| formula | symmetry | case | measured | functional | remark | result |
|---|---|---|---|---|---|---|
| monoclinic CSi2 | C2/m | (010) surface, slab thickness = 6.5 Å | - | PET-OMAD-S (machine-learned potential) | - | γ_surf 1.54 J m⁻² |
| ScCo2Si2 | I4/mmm | Ni substituting for Co, 1 in 10 | - | DFT (PBEsol) | - | energy of substitution 0.10 eV |
| In2ScAlAs4 | P3m1 | (11-20) surface, 10.6 Å film | - | DFT-LDA | doubtful: it includes the strain energy of another functional's geometry | γ_surf 0.67 J m⁻² |
| rhombohedral CaCdGe2Li4 | R-3m | indium substitutional on calcium, sublattice concentration 1/4 | - | MACE-MPA-0 (machine-learned potential) | - | energy of substitution 0.72 eV |
| rhombohedral Al3As4Ga2Sb | R3m | - | - | DFT (PBE) | - | a-axis lattice constant 4.126 Å; cell length c 50.53 Å; ρ_calc 4.292 g/cm^3; mean nearest-neighbor separation 2.501 Å; shortest interatomic distance 2.482 Å |
| distorted antiperovskite AsCa3N | - | - | a = 6.72, b = 9.534, c = 6.725 Å (powder diffraction, on the paper's own axes) | DFT (PBEsol) | - | a-axis lattice constant 6.659 Å; unit cell dimension b 9.460 Å; cell length c 6.659 Å; ρ_calc 3.312 g/cm^3; mean nearest-neighbor separation 2.513 Å; shortest interatomic distance 2.377 Å |
| Hf2Al3 | Fdd2 | - | - | DFT (PBEsol) | - | formation enthalpy -0.43 eV per atom |
| zinc-blende ZnSe | F-43m | (110) surface, 8.1 Å film | bulk ZnSe (F-43m): band gap = 2.69 eV (direct) | HSE06 hybrid DFT | - | calculated smallest valence-to-conduction band gap at the same k-point 2.897 eV |
| zinc-blende ClCu | - | (110) surface, slab thickness = 5.6 Å | - | PBE+U | doubtful: it includes the strain energy of another functional's geometry | γ_surf 0.05 J m⁻² |
| tetragonal O2PbSn | P4/nmm | - | - | PBE+D3(BJ) | - | a-axis lattice constant 3.929 Å; cell length c 9.811 Å; ρ_calc 7.850 g/cm^3; mean nearest-neighbor separation 2.276 Å; mean interlayer spacing ⟨d⟩ 4.905 Å |
| tetragonal Cd2STe | P-4m2 | - | - | MACE-MPA-0+D3(BJ) (machine-learned potential) | - | enthalpy of mixing ΔH_mix from the F-43m end members CdS and CdTe 30.57 meV per atom |
| monoclinic MoNbS4 | Cm | two-dimensional crystal, 3-layer stack | - | optB88-vdW | - | workfunction 6.30 eV |
| β-N4Si3 | - | (0001) surface, slab thickness = 5.8 Å | bulk N4Si3 (amorphous): band gap = 5.0 eV (298 K) | GLLB-SC | - | calculated band gap 4.83 eV |
| orthorhombic HfSi2Ti | Pmc21 | (010) surface, slab thickness = 5.1 Å | - | DFT-LDA | doubtful: it includes the strain energy of another functional's geometry | γ_surf 2.71 J m⁻² |
| rhombohedral In2SSe | R3m | two-dimensional crystal, 4-layer stack | - | HSE06@PBE | - | calculated band gap 1.35 eV |
| cubic Cr | Im-3m | (001) surface, slab thickness = 5.6 Å | - | DFT (PBEsol) | doubtful | average DOS within approximately ±0.2 eV of the Fermi level 1.494 states/eV per atom |